Computed values

ordered SnS₁.₂₅Se₀.₇₅, nanosheet, +2.4% biaxial strain in its plane by HSE06@PBE -> theoretical lowest direct band-gap energy E_dir 1.881 eV
Zr₃Si₅C₈ (No. 156) by HSE06 hybrid DFT -> theoretical lowest direct band-gap energy E_dir 1.543 eV
B20 FeSi, +1.6% biaxial strain in the (001) plane by HSEsol -> theoretical lowest direct band-gap energy E_dir 1.449 eV; vs observed: unstrained FeSi (cubic FeSi (B20), P213): smallest direct gap = 0.07 eV (single crystal, 7 K, spectroscopic ellipsometry)
ordered Mg₀.₇₅Hg₀.₂₅Se₀.₂₅Te₀.₇₅ (No. 160) by PBEsol0 -> theoretical lowest direct band-gap energy E_dir 2.173 eV